monoclinic AcTiTaO6 (C2)
functional: r2SCAN with spin–orbit coupling
r2SCAN band gap with spin-orbit coupling: 3.88 eV

WSF4 (Pca21)
functional: r2SCAN with spin–orbit coupling
r2SCAN band gap with spin-orbit coupling: 3.14 eV

triclinic Ba(AsF6)2 (P1)
functional: r2SCAN with spin–orbit coupling
r2SCAN band gap with spin-orbit coupling: 6.45 eV

orthorhombic BaCrO4 (Cmcm)
functional: r2SCAN with spin–orbit coupling
r2SCAN band gap with spin-orbit coupling: 2.94 eV
observed: BaCrO4 (Pnma): band gap = 2.6 eV

trigonal Cs3KZn2H8 (P-3m1)
functional: r2SCAN with spin–orbit coupling
r2SCAN band gap with spin-orbit coupling: 4.14 eV

C16H20N2O2 (P1)
functional: r2SCAN with spin–orbit coupling
r2SCAN band gap with spin-orbit coupling: 4.45 eV

tetragonal Au2GaAlSe4 (I-4)
functional: r2SCAN with spin–orbit coupling
r2SCAN band gap with spin-orbit coupling: 0.13 eV

tetragonal NaTlCdF6 (P42nm)
functional: r2SCAN with spin–orbit coupling
r2SCAN band gap with spin-orbit coupling: 3.29 eV

FrLiS (P4/nmm)
functional: r2SCAN with spin–orbit coupling
r2SCAN band gap with spin-orbit coupling: 2.88 eV

PtSe2O5 (C2/c)
functional: r2SCAN with spin–orbit coupling
r2SCAN band gap with spin-orbit coupling: 1.14 eV

triclinic K2Cd(SeO4)2·2H2O (P-1)
functional: r2SCAN with spin–orbit coupling
r2SCAN band gap with spin-orbit coupling: 3.97 eV

orthorhombic Ag2SnTe3 (Cmc21)
functional: r2SCAN with spin–orbit coupling
r2SCAN band gap with spin-orbit coupling: 0.08 eV
observed: Ag2SnTe3 (phase not stated): band gap = 0.08 eV (electrical)

rhombohedral Ag3SbTe3 (R-3)
functional: r2SCAN with spin–orbit coupling
r2SCAN band gap with spin-orbit coupling: 0.60 eV

KBeP3O9 (P212121)
functional: r2SCAN with spin–orbit coupling
r2SCAN band gap with spin-orbit coupling: 6.43 eV

trigonal RbNaCeF6 (P-31c)
functional: r2SCAN with spin–orbit coupling
r2SCAN band gap with spin-orbit coupling: 3.42 eV

rhombohedral KTe3O6F (R-3)
functional: r2SCAN with spin–orbit coupling
r2SCAN band gap with spin-orbit coupling: 3.63 eV

rhombohedral CuInAl4S8 (R3m)
functional: r2SCAN with spin–orbit coupling
r2SCAN band gap with spin-orbit coupling: 1.31 eV

tetragonal RbNbO(AsO4)Cl (P4/nmm)
functional: r2SCAN with spin–orbit coupling
r2SCAN band gap with spin-orbit coupling: 3.74 eV

orthorhombic CuCoPdO4 (Imma)
functional: r2SCAN with spin–orbit coupling
r2SCAN band gap with spin-orbit coupling: 0.44 eV

monoclinic Tl5InO4 (C2/m)
functional: r2SCAN with spin–orbit coupling
r2SCAN band gap with spin-orbit coupling: 0.46 eV

orthorhombic BaLu2O4 (Cmcm)
functional: r2SCAN with spin–orbit coupling
r2SCAN band gap with spin-orbit coupling: 3.10 eV

SbOF3 (P212121)
functional: r2SCAN with spin–orbit coupling
r2SCAN band gap with spin-orbit coupling: 3.00 eV

monoclinic NH4V3O8 (P21/m)
functional: r2SCAN with spin–orbit coupling
r2SCAN band gap with spin-orbit coupling: 2.30 eV

monoclinic Ba2GaBiO (P21/m)
functional: r2SCAN with spin–orbit coupling
r2SCAN band gap with spin-orbit coupling: 0.31 eV

trigonal CsLu(SeO4)2 (P-3)
functional: r2SCAN with spin–orbit coupling
r2SCAN band gap with spin-orbit coupling: 4.81 eV

RbCuBeSe2 (Cmme)
functional: r2SCAN with spin–orbit coupling
r2SCAN band gap with spin-orbit coupling: 2.05 eV

MnS2 (P21/c)
functional: r2SCAN with spin–orbit coupling
r2SCAN band gap with spin-orbit coupling: 0.86 eV
observed: MnS2 (Pa-3): band gap = 2.0 eV (approximate value quoted from Zhou et al.)

trigonal NaBe2In3F8 (P-3m1)
functional: r2SCAN with spin–orbit coupling
r2SCAN band gap with spin-orbit coupling: 3.24 eV

Zr(SeO3)2 (P-3m1)
functional: r2SCAN with spin–orbit coupling
r2SCAN band gap with spin-orbit coupling: 4.37 eV

trigonal Sr3MgSb2O9 (P-3m1)
functional: r2SCAN with spin–orbit coupling
r2SCAN band gap with spin-orbit coupling: 2.04 eV

orthorhombic Rb2PH (Pnma)
functional: r2SCAN with spin–orbit coupling
r2SCAN band gap with spin-orbit coupling: 1.46 eV

orthorhombic SbO2F (Pnna)
functional: r2SCAN with spin–orbit coupling
r2SCAN band gap with spin-orbit coupling: 2.44 eV